First-principles data

Crystal	Symmetry	System	Method	Remark	Result	observed
double perovskite La<sub>2</sub>CrFeO<sub>6</sub>	R-3, No. 148	-	DFT-PBEsol	-	ΔH<sub>f</sub> -2.70 eV per atom	-
Pb<sub>3</sub>ZrPtS<sub>7</sub>	I4mm, No. 107	-	DFT-PBEsol	-	ΔH<sub>f</sub> -0.53 eV per atom	-
Ni<sub>2</sub>Zn<sub>2</sub>Nb<sub>2</sub>O<sub>9</sub>	P-3c1, No. 165	-	DFT-r2SCAN	-	highest spin moment of any atom 1.670 μB	-
HfSn<sub>3</sub>S<sub>8</sub>	R-3m, No. 166	-	DFT-PBE	-	ρ<sub>calc</sub> 4.494 g/cm^3; average nearest-neighbor distance 2.588 angstrom; a-axis lattice constant 7.471 angstrom; c 18.14 angstrom; average nearest-neighbor distance at the 6-coordinate Hf site 2.582 angstrom	-
Cu2AlGaO4	Imm2	-1% biaxial strain in the (001) plane	DFT-r2SCAN	-	CBM effective mass 0.59 m_e	-
Ba<sub>2</sub>ZrTiO<sub>6</sub>	Pmm2, No. 25	-2.25% (001) biaxial strain	DFT-PBEsol	doubtful: it includes the strain energy of another functional's geometry	elastic strain energy 2.160 meV atom⁻¹	-
hexagonal Mo3ReS8	P-6m2, no. 187	at 1.5 GPa	r2SCAN+D3(BJ)-ATM	-	atomic volume 17.5 Å^3/atom	-
HfTi<sub>2</sub>VO<sub>8</sub>	Cm, No. 8	-	SevenNet-0+D3(BJ) (machine-learned potential)	-	softest optical mode frequency at q = 0 (negative if unstable) 57.11 cm-1	-
AuAg	Pmmn, No. 59	-	DFT-PBEsol	doubtful	ρ<sub>calc</sub> 15.09 g/cm^3; c 5.775 angstrom	-
ZrSnS<sub>2</sub>Se<sub>2</sub>	-	2D sheet	DFT-r2SCAN	-	ΔH<sub>f</sub> -1.01 eV per atom	-
L21 MnNi<sub>2</sub>Sb	-	-	PW91	-	DOS within ~0.2 eV of E<sub>F</sub> 0.578 states/eV per atom; average Fermi velocity 4.223 10⁵ m/s; near-E<sub>F</sub> spin polarization -11.36 %; highest spin moment of any atom 3.638 μB	-
RbAgBrI	R3m, No. 160	-	PBE0@PBE	-	computed bandgap energy 3.99 eV	-
Ca<sub>2</sub>SiCO<sub>6</sub>	R32, No. 155	biaxially strained by +2.4% in the (0001) plane, cell otherwise fixed	DFT-PBE	-	elastic strain energy 8.213 meV atom⁻¹; average in-plane normal stress (+ tensile, − compressive) 4.194 GPa	-
TaB	Fm-3m	-	SevenNet-l3i5 (machine-learned potential)	-	atomic volume 12.3 Å^3/atom	TaB (Cmcm): volume = 11.21 Å³/atom (diffraction)
ScAl<sub>3</sub>O<sub>6</sub>	R3, No. 146	-1.5% (0001) biaxial strain	MACE-MPA-0 (machine-learned potential)	-	elastic strain energy 6.494 meV atom⁻¹; average in-plane normal stress (+ tensile, − compressive) -7.487 GPa	-
Li3LaBi2	P-3m1	-	DFT-PBEsol	-	a-axis lattice constant 4.687 angstrom; c 7.456 angstrom; ρ<sub>calc</sub> 6.763 g/cm^3; average nearest-neighbor distance 2.908 angstrom; min. La–1NN distance 3.306 angstrom; maximum first-shell La–neighbour separation r<sub>max</sub> 3.784 angstrom	a = 4.701, c = 7.543 Å (200 K, diffraction)